DFT results

As measured, CeTe (Fm-3m) has a volume of 31.95 Å³/atom (diffraction).
Task: estimate the r2SCAN result for CeTe (space group Fm-3m).
Answer: atomic volume 33.5 Å3/atom

Task: estimate the r²SCAN+rVV10 result for trigonal CsLi₂Sb (space group P-3m1, no. 164).
Answer: D_calc 3.66 g/cm³ and cohesive energy per atom 2.33 eV atom⁻¹

Q: What does r2SCAN give for cubic Sc₃ZrRh₄SbTe₃ (space group P-43m, no. 215)?
A: The magnetization M is 0.00 Bohr magnetons per atom.

Q: What does r²SCAN+rVV10, against HSE06's band edges give for a H interstitial defect in monoclinic TaS₂I₂ (space group C2/m, no. 12)?
A: The donor ionization energy is 2.18 eV, the acceptor transition level relative to the valence band maximum is 0.98 eV, the trap depth of the deepest defect level, relative to the nearest band edge is 0.98 eV and the formation energy of interstitial H⁺ with the Fermi level at the valence band maximum is 1.41 eV.

Task: estimate the r2SCAN result for orthorhombic Zr₂AlSi₂ (space group Immm, no. 71).
Answer: bulk modulus 140 GPa

Task: estimate the r²SCAN+rVV10 result for tetragonal K₂Ba₂Te₃ (space group P4/nmm, no. 129).
Answer: magnetization M 0.00 Bohr magnetons per atom

Q: What does r2SCAN give for tetragonal Fe₃Ga₂ (space group I4/mmm, no. 139)?
A: The G-modulus is 40 GPa and the Young's modulus E is 110 GPa.

Experimentally, LaTaO4 (P21/c) has a highest zone-centre phonon of 832 cm⁻¹ (polycrystal, 97.5% dense, infrared reflectivity fit).
Task: estimate the HSE06 result for LaTaO4 (space group C2/c) (remark: without LO-TO splitting).
Answer: ω_max(Γ) 815 cm⁻¹

Task: estimate the r2SCAN result for orthorhombic KSr₂SmS₄ (space group Cmmm, no. 65).
Answer: D_calc 3.76 g/cm³ and energy relative to competing phases 3 meV/atom

Task: estimate the r²SCAN+rVV10 result for rhombohedral In₇As₅Te₃ (space group R3m, no. 160).
Answer: magnetization M 0.00 Bohr magnetons per atom

Task: estimate the r2SCAN result for trigonal ScH₂I (space group P-3m1, no. 164).
Answer: bulk modulus 30 GPa

Task: estimate the r2SCAN result for rhombohedral ThMg₂Ni₉ (space group R-3m, no. 166).
Answer: D_calc 8.43 g/cm³, energy relative to competing phases 3 meV/atom, cohesive energy per atom 4.53 eV atom⁻¹ and density of states at the Fermi energy 0.75 per eV per atom

Q: What does r²SCAN+rVV10 give for the (210) surface of BaSr3O4 (space group Pm-3m)?
A: The γ_surf is 0.94 J/m^2.

Task: estimate the the study of adsorption in HSE06+D4 (starting from r²SCAN's structures) result for the (001) facet of tetragonal TaCd₆Al₂ (space group I4/mmm, no. 139).
Answer: energy of adsorption of oxygen from D4-corrected HSE06 1.22 eV

Task: estimate the r2SCAN result for interstitial He in Pd3Al4 (space group R-3m).
Answer: ΔM_tot of the cell on adding one He atom 0.00 μB

Q: What does the study of doping limits (r²SCAN, against HSE06's band edges) give for rhombohedral NaLi₄CuSb₂ (space group R3m, no. 160)?
A: The E_C − E_F at the n-type doping limit is 1.46 eV.

Task: estimate the r2SCAN result for triclinic Ni₄Pt₇ (space group P-1, no. 2).
Answer: magnetization M 0.57 Bohr magnetons per atom

Task: estimate the r2SCAN result for tetragonal CeCo₂P₂ (space group I4/mmm, no. 139).
Answer: maximum local moment m_max 1.05 μB, J_s 0.00 T and spin polarization ratio at the Fermi energy (absolute value) 0.00 %

Q: What does HSE06 give for Na6(BO4)(BO3) (space group Pc)?
A: The magnetization M is 0.00 Bohr magnetons per atom.

Q: What does PBEsol give for the (001) facet of tetragonal Ti₂ZnAl (space group P4/mmm, no. 123)?
A: The γ_surf is 2.03 J/m^2.

Q: What does r²SCAN+rVV10 give for cubic NaSbTe₂ (space group Fd-3m, no. 227)?
A: The magnetization M is 0.00 Bohr magnetons per atom.

Task: estimate the r2SCAN result for orthorhombic Ba₅Sb₂O₂ (space group Amm2, no. 38).
Answer: magnetization M 0.00 Bohr magnetons per atom

Task: estimate the r²SCAN+D4 result for rock-salt LaSb (space group Fm-3m, no. 225).
Answer: D_calc 6.18 g/cm³ and density of states at the Fermi energy 0.063 per eV per atom

Task: estimate the r2SCAN result for orthorhombic TmRhGe (space group Pnma, no. 62).
Answer: G-modulus 63 GPa and Young's modulus E 164 GPa

Q: What does r2SCAN give for a neutral S vacancy in Y2NiS (space group Cmcm)?
A: The net moment change per monovacancy (ΔM_vac) is 0.00 μB.

Q: What does r²SCAN+rVV10, with faces that a learned potential relaxed and DFT didn't give for cubic Cu₃Ge₅P₆ (space group I-43m, no. 217)?
A: The energy of formation of a 5 nm nanocrystal based on surface slabs optimised with an ML potential instead of DFT is 0.117 eV atom⁻¹.

Q: What does r2SCAN give for Hf3AlC (space group Pm-3m)?
A: The D_calc is 10.85 g/cm³, the energy relative to competing phases is 140 meV/atom, the cohesive energy per atom is 6.60 eV atom⁻¹ and the density of states at the Fermi energy is 0.45 per eV per atom.

Task: estimate the r²SCAN+rVV10 result for a neutral missing Sc atom in rhombohedral ScSbSe₃ (space group R3m, no. 160).
Answer: net moment change per monovacancy (ΔM_vac) 0.72 μB

In experiments on GeTe (R3m), the formation enthalpy is -49.5 kJ/mol (powder, 298 K).
Q: What does r²SCAN+D4 give for alpha-GeTe?
A: The heat of formation is -0.04 eV atom⁻¹.

Q: What does r²SCAN+rVV10 give for CdSe2 (space group P-421m)?
A: The atomic volume is 25.5 Å3/atom.

Q: What does r²SCAN+rVV10 give for the (10-14) facet of rhombohedral ordered Ta₀.₅Nb₀.₅C (space group R-3m, no. 166)?
A: The γ_surf is 1.96 J/m^2.

Q: What does r2SCAN give for Zn3Ti2O7 (space group Cmc21)?
A: The atomic volume is 10.2 Å3/atom.